DFT results

crystal  symmetry  functional  remark  result  experiment
LaCl (lanthanum monochloride)  R-3m, no. 166  r²SCAN+rVV10  the magnetic order is undecided  highest magnetic moment on any atom 0.27 μB; magnetisation μ0M 0.16 T; Fermi-level spin polarization magnitude 63 %; energetic preference for ferromagnetism over the lowest-lying alternative ordering 0.0 meV per magnetic atom  -
α-iron(III) oxyhydroxide  -  r2SCAN  -  highest magnetic moment on any atom 3.76 μB; magnetisation μ0M 0.00 T; energetic preference for ferromagnetism over the lowest-lying alternative ordering -257 meV per magnetic atom  ordered moment = 4.45 μB (for Fe, at 15 K, by neutron diffraction, on a powder), saturation magnetisation = 0.0025 T (goethite, weak parasitic ferromagnetism, approximate)
TiHg4  Im-3m, no. 229  PBEsol  -  highest magnetic moment on any atom 1.28 μB; magnetisation μ0M 0.18 T; Fermi-level spin polarization magnitude 54 %; energetic preference for ferromagnetism over the lowest-lying alternative ordering 82 meV per magnetic atom  -
TaVRu2  Fm-3m, no. 225  r2SCAN  -  highest magnetic moment on any atom 1.57 μB; magnetisation μ0M 0.00 T; Fermi-level spin polarization magnitude 0.0 %; energetic preference for ferromagnetism over the lowest-lying alternative ordering -121.1 meV per magnetic atom  -
VRh2B2  P31  r2SCAN  the magnetic order is undecided  highest magnetic moment on any atom 0.62 μB; magnetisation μ0M 0.00 T; Fermi-level spin polarization magnitude 0.0 %; energetic preference for ferromagnetism over the lowest-lying alternative ordering -4 meV per magnetic atom  -
SrN2  I4/mmm  r2SCAN  -  highest magnetic moment on any atom 0.27 μB; magnetisation μ0M 0.00 T; Fermi-level spin polarization magnitude 0.0 %; energetic preference for ferromagnetism over the lowest-lying alternative ordering -65 meV per magnetic atom  -
ScTc  Pmma, no. 51  r2SCAN  -  highest magnetic moment on any atom 0.78 μB; magnetisation μ0M 0.00 T; Fermi-level spin polarization magnitude 0.0 %; energetic preference for ferromagnetism over the lowest-lying alternative ordering -16 meV per magnetic atom  -
Sc4BI5  C2/m, no. 12  r²SCAN+rVV10  -  highest magnetic moment on any atom 0.04 μB; magnetisation μ0M 0.01 T; Fermi-level spin polarization magnitude 10 %  -
Cr2Se2ICl  Pmm2, no. 25  r²SCAN+rVV10  the magnetic order is undecided  highest magnetic moment on any atom 2.89 μB; magnetisation μ0M 0.48 T; energetic preference for ferromagnetism over the lowest-lying alternative ordering 0.0 meV per magnetic atom  -
Nb2CN  P-6m2, no. 187  r²SCAN+rVV10  -  highest magnetic moment on any atom 0.03 μB; magnetisation μ0M 0.04 T; Fermi-level spin polarization magnitude 6 %  -
chalcopyrite copper iron disulfide  -  r2SCAN  -  highest magnetic moment on any atom 3.36 μB; magnetisation μ0M 0.00 T; energetic preference for ferromagnetism over the lowest-lying alternative ordering -392 meV per magnetic atom  ordered moment = 3.8 μB (chalcopyrite, for Fe)
Nb6AlSb  Pm-3  r2SCAN  the magnetic order is undecided  highest magnetic moment on any atom 0.11 μB; magnetisation μ0M 0.10 T; Fermi-level spin polarization magnitude 16 %; energetic preference for ferromagnetism over the lowest-lying alternative ordering 3 meV per magnetic atom  -
LuFe2B6  Immm, no. 71  r2SCAN  -  highest magnetic moment on any atom 1.41 μB; magnetisation μ0M 0.00 T; Fermi-level spin polarization magnitude 0.0 %; energetic preference for ferromagnetism over the lowest-lying alternative ordering -30 meV per magnetic atom  -
Y2BeB3  Pmm2, no. 25  r2SCAN  -  highest magnetic moment on any atom 0.08 μB; magnetisation μ0M 0.06 T; Fermi-level spin polarization magnitude 1 %  -
Fe2Si (diiron silicide)  P-3m1, no. 164  r2SCAN  -  highest magnetic moment on any atom 2.83 μB; magnetisation μ0M 0.00 T; Fermi-level spin polarization magnitude 0.0 %; energetic preference for ferromagnetism over the lowest-lying alternative ordering -27 meV per magnetic atom  -
PtSc6Cl10  C2/m, no. 12  r²SCAN+rVV10  -  highest magnetic moment on any atom 0.55 μB; magnetisation μ0M 0.04 T; Fermi-level spin polarization magnitude 55 %; energetic preference for ferromagnetism over the lowest-lying alternative ordering 11 meV per magnetic atom  -
Mg2Zr  P4/nmm, no. 129  r2SCAN  the magnetic order is undecided  highest magnetic moment on any atom 0.09 μB; magnetisation μ0M 0.02 T; Fermi-level spin polarization magnitude 7 %; energetic preference for ferromagnetism over the lowest-lying alternative ordering 1.5 meV per magnetic atom  -
trirutile Cr2TeO6  -  r²SCAN+U  -  highest magnetic moment on any atom 2.40 μB; magnetisation μ0M 0.00 T; energetic preference for ferromagnetism over the lowest-lying alternative ordering -25 meV per magnetic atom  ordered moment = 2.5 μB (tetragonal, for Cr, neutron diffraction)
Cr2S2ICl  Pmm2, no. 25  r²SCAN+rVV10  the magnetic order is undecided  highest magnetic moment on any atom 2.80 μB; magnetisation μ0M 0.51 T; energetic preference for ferromagnetism over the lowest-lying alternative ordering 0.0 meV per magnetic atom  -
U2NiGa6  Fm-3m, no. 225  r2SCAN  -  highest magnetic moment on any atom 2.41 μB; magnetisation μ0M 0.00 T; Fermi-level spin polarization magnitude 0.0 %; energetic preference for ferromagnetism over the lowest-lying alternative ordering -73 meV per magnetic atom  -
KNi2S3  Cmcm, no. 63  r2SCAN  -  highest magnetic moment on any atom 0.71 μB; magnetisation μ0M 0.00 T; Fermi-level spin polarization magnitude 0.0 %; energetic preference for ferromagnetism over the lowest-lying alternative ordering -21 meV per magnetic atom  -
A15 Zr3Sn  -  r2SCAN  -  highest magnetic moment on any atom 0.16 μB; magnetisation μ0M 0.12 T; Fermi-level spin polarization magnitude 16 %; energetic preference for ferromagnetism over the lowest-lying alternative ordering 6.1 meV per magnetic atom  -
Fe3SiH  Pm-3m, no. 221  r2SCAN  -  highest magnetic moment on any atom 2.35 μB; magnetisation μ0M 1.79 T; Fermi-level spin polarization magnitude 45 %; energetic preference for ferromagnetism over the lowest-lying alternative ordering 26 meV per magnetic atom  -
CeRhSn  P-62m, no. 189  r2SCAN  the magnetic order is undecided  highest magnetic moment on any atom 0.74 μB; magnetisation μ0M 0.00 T; Fermi-level spin polarization magnitude 0.0 %; energetic preference for ferromagnetism over the lowest-lying alternative ordering -1 meV per magnetic atom  -